Calculations on InCsI4 (space group F222) with GGA-PBE yield an E_form of -0.9 eV/atom.
With r²SCAN, we obtain for Nb2FeB2 (space group P4/mbm) a cell volume per atom of 11 Å^3/atom.
With r²SCAN+U, we obtain for FeLi2CsF6 (space group Imm2) a cell volume per atom of 15 Å^3/atom.
Calculations on Fr3NiO6 (space group P-1) with r²SCAN+U yield a net spin moment of 0.3 μB per atom.
Calculations on CuLu2PS2 (space group C2/m) with r²SCAN yield a cell volume per atom of 20 Å^3/atom.
With a study of an altermagnet's splitting in HSE06 (with r²SCAN+U's k-mesh correction), we obtain for CoNi2F6 (space group P42/mnm) (remark: from a coarse k-mesh) an average altermagnetic spin splitting (HSE06) of 0.037 eV.
With HSE, we obtain for TlI (space group I-43m) a theoretical lowest direct bandgap of 4.04 eV. Experimentally, TlI (Cmcm) has a band gap of 2.87 eV (single crystal, 2 K, polarised reflectance).
Calculations on NaIn(TeO3)2 (space group Pbca) with r²SCAN+rVV10 yield a cell volume per atom of 15 Å^3/atom. In the lab, it shows a volume of 14.96 Å³/atom (298 K, diffraction).
Calculations on CuNi(CN)4 (space group Cmcm) with r²SCAN+rVV10 yield a maximum local magnetic moment of 0.70 Bohr magnetons, a magnetisation μ_0M of 0.00 T and an energy gain of the FM state over the most stable alternative spin configuration of -1 meV per magnetic atom.
With GGA-PBE, we obtain for Mn3B4O12 (space group R32) an E_form of -1.9 eV/atom.
With r²SCAN+rVV10, we obtain for AlAuS2 (space group P3221) a cell volume per atom of 20 Å^3/atom.
With r²SCAN, we obtain for CdNa2Cl4 (space group Imma) a theoretical lowest direct bandgap of 4.35 eV.
With r²SCAN, we obtain for Al3InCa2P4 (space group P3m1) a density of 3.00 g/cc, an energy relative to the most stable decomposition products of 71 meV/atom and an energy of cohesion of 3.94 eV/atom.
With GGA-PBE, we obtain for Co9O (space group P-3m1) a density of 8.21 g/cc, an energy relative to the most stable decomposition products of 81 meV/atom, an energy of cohesion of 4.93 eV/atom and a DOS(E_F) of 0.84 per eV per atom.
Calculations on CrVO4 (space group C2) with r²SCAN yield a cell volume per atom of 11 Å^3/atom. Experiment gives CrVO4 (Cmcm) a volume of 11.38 Å³/atom (diffraction).
With GGA-PBE, we obtain for LaLiGe (space group P63mc) an E_form of -0.7 eV/atom.
Calculations on AuPbAgO2 (space group C2/c) with r²SCAN+rVV10 yield a density of 10.43 g/cc, an energy relative to the most stable decomposition products of 47 meV/atom and an energy of cohesion of 3.77 eV/atom.
Calculations on Al3Os9Y2Lu4 (space group R-3m) with r²SCAN yield an E_form of -0.4 eV/atom.
With r²SCAN, we obtain for Be4PtMn (space group F-43m) an E_form of -0.5 eV/atom.
With r²SCAN+rVV10, we obtain for Na2PbO(OH)2 (space group P4/nmm) a density of 4.92 g/cc, an energy relative to the most stable decomposition products of 43 meV/atom and an energy of cohesion of 3.70 eV/atom.
Calculations on Ta3Te2 (space group I4/mmm) with r²SCAN+rVV10 yield a net spin moment of 0.0 μB per atom.
With r²SCAN, we obtain for Rb2HfF6 (space group Cmcm) a cell volume per atom of 16 Å^3/atom. Experimentally, Rb2HfF6 (P-3m1) has a volume of 17.43 Å³/atom (diffraction).
With HSE, we obtain for Ta2Sr2Ba2O9 (space group P321) a theoretical electronic band gap of 5.2 eV.
With GGA-PBE, we obtain for CaMgIn (space group Pnma) a net spin moment of 0.0 μB per atom.
Calculations on TiTl2F6 (space group P-3m1) with PBE0 yield a net spin moment of 0.0 μB per atom.
With a fit to the RPA's screening (on r²SCAN's bands), we obtain for Ba3Se2Cl2 (space group R-3m) an inverse screening length of 1.19 Å⁻¹.
Calculations on MgNiGeO4 (space group Imma) with r²SCAN yield a cell volume per atom of 10 Å^3/atom.
With r²SCAN, we obtain for Mn6ZrGe5Si (space group P-6m2) a net spin moment of 0.0 μB per atom.
With r²SCAN+rVV10, we obtain for Al2AgRbS4 (space group I-4) a net spin moment of 0.0 μB per atom.
Calculations on Co4Fe3Nb (space group Im-3m) with GGA-PBE yield a net spin moment of 1.7 μB per atom.
Calculations on chalcopyrite copper aluminium disulphide with the RPA on formation and cohesion (on PBEsol's orbitals) yield a RPA energy of formation ΔE_f of -1.01 eV/atom and an E_coh (RPA) of 3.95 eV/atom.
With r²SCAN, we obtain for Nb7B4C4 (space group Immm) an E_form of -0.8 eV/atom.